| Compound | Symmetry | System | Theory | Result | lab value |
|---|---|---|---|---|---|
| Ta₂Nb₂V₃N₇ | No. 12 | (001) in-plane biaxial strain of +2.4% | PET-OMAD-S (machine-learned potential) | E(ε) − E(0) 11.26 meV/atom; mean biaxial stress (tension positive) 7.720 GPa | - |
| Sc₂InAlN₄ | No. 10 | - | DFT (PBE) | electron effective mass m* 0.51 m_0 | - |
| InS | No. 58 | (100) in-plane biaxial strain of +1.2% | DFT (PBE) | theoretical bandgap energy 1.35 eV | unstrained InS (orthorhombic, Pnnm): band gap 1.9 eV |
| TiCuSn | No. 186 | - | DFT (PBEsol) | lattice parameter along the a axis 4.358 angstrom; c 5.970 angstrom; crystal density 7.783 g cm⁻³; average nearest-neighbour interatomic distance 2.628 angstrom; shortest Sn nearest-neighbour distance 2.527 angstrom; d_max from Sn to its first coordination shell 3.217 angstrom | a = 4.397, c = 6.017 Å (powder) |